Simulation summary

| Crystal | Symmetry | System | Theory | Remark | Cell volume per atom [A^3/atom] | observed |
|---|---|---|---|---|---|---|
| D022 Ga3Ta | - | - | r2SCAN | - | 15.6 | volume 16.05 Å³/atom (diffraction) |
| alpha-B | R-3m, No. 166 | 2.5 GPa | PBEsol | - | 7.1 | B (R-3m) at ambient pressure: volume 7.32 Å³/atom (diffraction) |
| Ag | Im-3m | - | r2SCAN | - | 17.5 | Ag (Fm-3m): volume 17.05 Å³/atom (293 K, diffraction) |
| hexagonal H2CdO2 | - | -2.4% (0001) biaxial strain | LDA | - | 9.0 | unstrained H2CdO2 (Cm): volume 9.85 Å³/atom (diffraction) |
| AlB2-type NbB2 | P6/mmm, No. 191 | +2% strain applied along the [11-20] axis | PBEsol | - | 9.2 | - |
| Al | Fm-3m | - | PBEsol | - | 16.2 | volume 16.60 Å³/atom (diffraction) |
| hexagonal Li3P | P63/mmc, No. 194 | -1% (11-20) biaxial strain | PBEsol | doubtful | 14.1 | unstrained Li3P (P63/mmc): volume 14.63 Å³/atom (167 K, diffraction) |
| ZnBeS2 | P3m1, No. 156 | - | rSCAN | - | 16.9 | - |